Computed values

HSE03 gives rhombohedral ordered GaP0.25As0.75 (space group R3m) (uniaxial [0001] strain of -4.5%) a calculated smallest direct gap of 0.850 eV. Experiment gives GaP0.25As0.75 (alloy, F-43m) a band gap of 1.72 eV (film, photoluminescence).